DFT (PBEsol) predicts that zirconium germanate (ZrGeO<sub>4</sub>) [No. 65] (-3% equibiaxial strain in (001)) has a volume of 11 Å³/atom. As measured, unstrained ZrGeO4 (I41/a) has a volume of 10.41 Å³/atom (diffraction).

DFT (PBEsol) gives antiperovskite Ba3SnO [Pm-3m] a volume of 31 Å³/atom. Measurements on Ba3SnO (Pm-3m) find a volume of 32.34 Å³/atom (diffraction).